When Rb2AgLiTe2 [P-4m2] is calculated with DFT-PBEsol, the elastic constant C44 is 8.56 GPa, the Poisson's ratio (Hill average) is 0.281, the longitudinal speed of sound in a polycrystal is 2.812 km/s, the transverse speed of sound in a polycrystal is 1.553 km/s and the elastic Debye temperature is 163.3 K.

We ran DFT-PBEsol on KBr [R3m] and found that its elastic constant C44 is 9.46 GPa, its Poisson's ratio (Hill average) is 0.288, its longitudinal speed of sound in a polycrystal is 2.994 km/s, its transverse speed of sound in a polycrystal is 1.634 km/s and its elastic Debye temperature is 165.5 K. Experimentally, KBr (Fm-3m) has a longitudinal speed of sound of 3.08 km/s (at 298 K) and a Debye temperature of 177 K (representative value). Experimentally, KBr (NaCl structure, Fm-3m) has a transverse speed of sound of 1.685 km/s (polycrystal, derived from elastic constants and density, VRH average). Experimentally, KBr (rock salt, Fm-3m) has a Poisson's ratio of 0.275 (300 K, Hill average of single-crystal constants, ultrasonic pulse).

We ran PET-MAD-S 1.6 (machine-learned potential) on Hf4In2BN [P-3m1] and found that its elastic constant C44 is 68.46 GPa, its Poisson's ratio (Hill average) is 0.208, its longitudinal speed of sound in a polycrystal is 4.142 km/s, its transverse speed of sound in a polycrystal is 2.515 km/s and its elastic Debye temperature is 317.7 K.

We ran PET-OMat-S+D3(BJ) (machine-learned potential) on ZnCd₄S₅ [R3m, no. 160] and found that its elastic constant C44 is 15.26 GPa, its Poisson's ratio (Hill average) is 0.365, its longitudinal speed of sound in a polycrystal is 4.260 km/s, its transverse speed of sound in a polycrystal is 1.961 km/s and its elastic Debye temperature is 228.1 K.

We ran MEAM (force field) on NiPd₂ [I4/mmm, no. 139] and found that its elastic constant C44 is 82.65 GPa, its Poisson's ratio (Hill average) is 0.358, its longitudinal speed of sound in a polycrystal is 4.939 km/s, its transverse speed of sound in a polycrystal is 2.322 km/s and its elastic Debye temperature is 325.6 K.

When Ga₂AuRhSr [P4/nmm, no. 129] is calculated with PET-MAD-S 1.6 (machine-learned potential), the elastic constant C44 is 31.60 GPa, the Poisson's ratio (Hill average) is 0.325, the longitudinal speed of sound in a polycrystal is 3.831 km/s, the transverse speed of sound in a polycrystal is 1.952 km/s and the elastic Debye temperature is 239.2 K.

We ran PET-OMAD-S+D3(BJ) (machine-learned potential) on Sc₂Se₃ [P-3m1, no. 164] and found that its elastic constant C44 is 10.31 GPa and its Poisson's ratio (Hill average) is 0.301.

When SrAl2S4 [I422] is calculated with DFT (LDA), the elastic constant C44 is 30.49 GPa, the Poisson's ratio (Hill average) is 0.245, the longitudinal speed of sound in a polycrystal is 5.519 km/s, the transverse speed of sound in a polycrystal is 3.207 km/s and the elastic Debye temperature is 378.8 K.

We ran DFT-PBEsol on NbSrNO₂ [I4cm, no. 108] and found that its elastic constant C44 is 93.59 GPa, its Poisson's ratio (Hill average) is 0.225, its longitudinal speed of sound in a polycrystal is 6.623 km/s, its transverse speed of sound in a polycrystal is 3.945 km/s and its elastic Debye temperature is 551.6 K.

When Mo₂W₃Ta₂ [R-3m, no. 166] is calculated with PET-OMat-S (machine-learned potential), the elastic constant C44 is 112.3 GPa, the Poisson's ratio (Hill average) is 0.321, the longitudinal speed of sound in a polycrystal is 4.964 km/s, the transverse speed of sound in a polycrystal is 2.549 km/s and the elastic Debye temperature is 333.6 K.

When K₂Fr₄I₅Cl [P-3m1, no. 164] is calculated with DFT-r2SCAN, the elastic constant C44 is 9.39 GPa, the energy of mixing from Fr2KI3 and Fr2KCl3 in the P-3m1 structure is 13.30 meV/atom, the Poisson's ratio (Hill average) is 0.320, the longitudinal speed of sound in a polycrystal is 1.935 km/s, the transverse speed of sound in a polycrystal is 0.995 km/s and the elastic Debye temperature is 88.39 K.

We ran DFT-HSE06 on wakefieldite (VYO₄) and found that its elastic constant C44 is 50.10 GPa, its Poisson's ratio (Hill average) is 0.327, its longitudinal speed of sound in a polycrystal is 7.002 km/s, its transverse speed of sound in a polycrystal is 3.547 km/s and its elastic Debye temperature is 500.3 K. Measurements on VYO4 (I41/amd) find a C44 of 48.2 GPa (zircon, 300 K, ultrasonic). Measurements on VYO4 (I41/amd) find a Poisson's ratio of 0.33 (single crystal, Nd-doped).

When Sc₂MgB₆ [P6/mmm, no. 191] is calculated with PET-MAD-S 1.6 (machine-learned potential), the elastic constant C44 is 124.0 GPa, the Poisson's ratio (Hill average) is 0.135, the longitudinal speed of sound in a polycrystal is 10.15 km/s, the transverse speed of sound in a polycrystal is 6.593 km/s and the elastic Debye temperature is 1004 K.

We ran PET-OMAD-S (machine-learned potential) on YZrN2 [R-3m] and found that its elastic constant C44 is 159.6 GPa, its Poisson's ratio (Hill average) is 0.202, its longitudinal speed of sound in a polycrystal is 7.515 km/s, its transverse speed of sound in a polycrystal is 4.593 km/s and its elastic Debye temperature is 645.2 K.

We ran MACE-MPA-0 (machine-learned potential) on KNaPH [P3m1] and found that its elastic constant C44 is 5.36 GPa, its Poisson's ratio (Hill average) is 0.302, its longitudinal speed of sound in a polycrystal is 4.350 km/s, its transverse speed of sound in a polycrystal is 2.317 km/s and its elastic Debye temperature is 271.3 K.

We ran EAM (force field) on CoNi2Cu5 [R3m] and found that its elastic constant C44 is 52.19 GPa, its Poisson's ratio (Hill average) is 0.305, its longitudinal speed of sound in a polycrystal is 4.987 km/s, its transverse speed of sound in a polycrystal is 2.642 km/s and its elastic Debye temperature is 389.5 K.